- InGa3O6 in R3, +1% biaxial strain in the (0001) plane: LDA lattice constant a 5.141 Å, lattice constant c 13.44 Å, density 6.799 g/cm³, mean distance to the nearest neighbour 1.950 Å, shortest distance from O to its first shell of neighbours 1.924 Å, longest distance from O to its first shell of neighbours 2.255 Å
- ordered W₀.₅Mo₀.₅O₃ in Cmm2: GGA-PBE lattice constant a 10.80 Å, lattice constant b 10.83 Å, lattice constant c 3.945 Å, density 5.409 g/cm³, mean distance to the nearest neighbour 1.784 Å
- RuVO₃ in R3c: GGA-PBE lattice constant a 4.860 Å, lattice constant c 14.87 Å, density 6.548 g/cm³, mean distance to the nearest neighbour 1.955 Å
- GdYbAl2O6 in P-3m1, at 10 GPa: GGA-PBEsol lattice constant a 3.373 Å, lattice constant c 11.25 Å, density 7.196 g/cm³, mean distance to the nearest neighbour 1.900 Å
- Mg₃Mn₄O₇ in Immm, -1.2% biaxial strain in the (100) plane: GGA-PBEsol lattice constant a 3.076 Å, lattice constant b 4.209 Å, lattice constant c 21.23 Å, density 4.889 g/cm³, mean distance to the nearest neighbour 2.100 Å, shortest distance from Mg to its first shell of neighbours 2.087 Å
- Cu3SbSe4 in I-42m, +3% biaxial strain in the (001) plane: GGA-PBEsol lattice constant a 5.801 Å, lattice constant c 10.73 Å, density 5.780 g/cm³, mean distance to the nearest neighbour 2.424 Å, shortest distance from Se to its first shell of neighbours 2.393 Å, longest distance from Se to its first shell of neighbours 2.642 Å [expt.: unstrained Cu3SbSe4 (I-42m): a = 5.654, c = 11.256 Å (298 K), density = 6 g/cm³ (298 K, pycnometric)]
- Gd₂Tl₁₅Ge₂ in R-3m: PBE+U lattice constant a 10.99 Å, lattice constant c 17.86 Å
- CsSrBr₃ in Pnma, -2.25% uniaxial strain along [010]: GGA-PBEsol lattice constant a 8.418 Å, lattice constant b 11.39 Å, lattice constant c 8.185 Å, density 3.895 g/cm³, mean distance to the nearest neighbour 3.099 Å, shortest distance from Br to its first shell of neighbours 2.958 Å
- MgSnSeTe in P4/mmm: GGA-PBE lattice constant a 4.226 Å, lattice constant c 6.107 Å, density 5.323 g/cm³, mean distance to the nearest neighbour 2.988 Å, shortest distance from Mg to its first shell of neighbours 2.988 Å, longest distance from Mg to its first shell of neighbours 3.053 Å
- GeSiO4 in Ima2, at 3 GPa: r²SCAN lattice constant a 5.451 Å, lattice constant b 9.171 Å, lattice constant c 7.513 Å, density 2.913 g/cm³, mean distance to the nearest neighbour 1.643 Å
- K3Ca2SbO6 in Fddd, -2.4% uniaxial strain along [010]: GGA-PBEsol lattice constant a 7.258 Å, lattice constant b 9.587 Å, lattice constant c 20.16 Å, density 3.932 g/cm³, mean distance to the nearest neighbour 2.231 Å, shortest distance from Ca to its first shell of neighbours 2.322 Å
- K2TaNbO6 in Pm, -2.25% biaxial strain in the (001) plane: GGA-PBEsol lattice constant a 3.914 Å, lattice constant b 3.886 Å, lattice constant c 8.228 Å, density 5.945 g/cm³, mean distance to the nearest neighbour 2.074 Å, longest distance from K to its first shell of neighbours 2.952 Å
- Cu₄SiCO₆ in C2: GGA-PBE lattice constant a 5.941 Å, lattice constant b 11.37 Å, lattice constant c 5.816 Å, density 3.647 g/cm³, mean distance to the nearest neighbour 1.613 Å, β of the conventional cell 115.3 °
- VAsO₅ in P-1, +2% biaxial strain in the (001) plane: PBE+D3(BJ) lattice constant a 6.031 Å, lattice constant b 6.468 Å, lattice constant c 6.618 Å, density 3.126 g/cm³, mean distance to the nearest neighbour 1.679 Å, shortest distance from V to its first shell of neighbours 1.562 Å
- Pb4S3Se in Fmmm: GGA-PBE lattice constant a 8.565 Å, lattice constant b 8.566 Å, lattice constant c 12.10 Å, density 7.511 g/cm³, mean distance to the nearest neighbour 3.000 Å
- WSeTe in P-6m2, +3% biaxial strain in the (0001) plane: rev-vdW-DF2 lattice constant a 3.519 Å, lattice constant c 26.81 Å, density 9.021 g/cm³, mean distance to the nearest neighbour 2.650 Å, shortest distance from Se to its first shell of neighbours 2.584 Å, longest distance from Se to its first shell of neighbours 2.593 Å
- Sr₂ZrSnO₆ in Fm-3m: GGA-PBEsol lattice constant a 8.193 Å, density 5.811 g/cm³, mean distance to the nearest neighbour 2.212 Å
- Ta₂Si in I4/mcm: GGA-PBEsol lattice constant a 6.140 Å, lattice constant c 5.041 Å, density 13.63 g/cm³, mean distance to the nearest neighbour 2.587 Å [expt.: a = 6.157, c = 5.039 Å (Al2Cu type, tetragonal), density = 13.5 g/cm³ (C16)]
- HfGe2 in Cmcm, -1% biaxial strain in the (001) plane: r²SCAN lattice constant a 3.747 Å, lattice constant b 14.84 Å, lattice constant c 3.769 Å, density 10.26 g/cm³, mean distance to the nearest neighbour 2.662 Å, shortest distance from Ge to its first shell of neighbours 2.582 Å [expt.: HfGe2 (Cmcm): a = 3.815, b = 15.004, c = 3.78 Å (diffraction, on the paper's own axes)]
- TaVMoO₈ in Cm: r²SCAN lattice constant a 19.86 Å, lattice constant b 3.735 Å, lattice constant c 3.957 Å, density 5.157 g/cm³, mean distance to the nearest neighbour 1.780 Å, β of the conventional cell 90.36 °
- GeSc2Se2Te2 in R3m: PBE+D3(BJ) lattice constant a 3.750 Å, lattice constant c 45.99 Å, density 5.121 g/cm³, mean distance to the nearest neighbour 2.681 Å, shortest distance from Ge to its first shell of neighbours 2.607 Å, longest distance from Ge to its first shell of neighbours 2.838 Å
- FeNiB2 in I-4m2, -1.2% biaxial strain in the (001) plane: GGA-PBE lattice constant a 2.919 Å, lattice constant c 14.87 Å, density 7.141 g/cm³, mean distance to the nearest neighbour 1.958 Å, shortest distance from Ni to its first shell of neighbours 2.125 Å, longest distance from Ni to its first shell of neighbours 2.202 Å
- CuPt-ordered InAs₀.₅Sb₀.₅: GGA-PBE lattice constant a 4.536 Å, lattice constant c 22.24 Å, density 5.358 g/cm³, mean distance to the nearest neighbour 2.731 Å
- alpha-Li₃Sb: r²SCAN lattice constant a 4.677 Å, lattice constant c 8.322 Å, density 3.004 g/cm³, mean distance to the nearest neighbour 2.701 Å [expt.: a = 4.7, c = 8.31 Å (Na3As type), density = 2.98 g/cm³ (α, X-ray density)]
- TiMoTe₄ in Pmn2₁: PBE+D3(BJ) lattice constant a 3.412 Å, lattice constant b 6.562 Å, lattice constant c 13.06 Å, density 7.428 g/cm³, mean distance to the nearest neighbour 2.731 Å
- WSeS, freestanding sheet: GGA-PBE lattice constant a 5.625 Å, mean distance to the nearest neighbour 2.460 Å, height between the outermost atoms 3.463 Å
- Pb₇SSe₃Te₃ in Cm: r²SCAN lattice constant a 14.09 Å, lattice constant b 6.335 Å, lattice constant c 9.981 Å, density 7.921 g/cm³, mean distance to the nearest neighbour 3.040 Å, β of the conventional cell 98.28 °
- WSiC₂ in P3m1: GGA-PBEsol lattice constant a 3.092 Å, lattice constant c 11.09 Å, density 8.533 g/cm³, mean distance to the nearest neighbour 1.935 Å, shortest distance from W to its first shell of neighbours 2.004 Å, longest distance from W to its first shell of neighbours 2.099 Å
- Sc₂InN₃ in C2/m, +0.75% uniaxial strain along [001]: GGA-PBEsol lattice constant a 16.59 Å, lattice constant b 3.206 Å, lattice constant c 5.602 Å, density 5.827 g/cm³, mean distance to the nearest neighbour 2.236 Å, shortest distance from In to its first shell of neighbours 2.290 Å
- NiVBiO6 in Cc: GGA-PBEsol lattice constant a 10.37 Å, lattice constant b 9.300 Å, lattice constant c 5.503 Å, density 5.595 g/cm³, mean distance to the nearest neighbour 1.812 Å, β of the conventional cell 111.9 °
- NaMnNO₄ in Pnma: PBE+U lattice constant a 8.694 Å, lattice constant b 6.900 Å, lattice constant c 4.942 Å
- Cd₂ZrTiO₆ in P4/mmm: GGA-PBEsol lattice constant a 3.995 Å, lattice constant c 7.890 Å, density 6.064 g/cm³, mean distance to the nearest neighbour 2.098 Å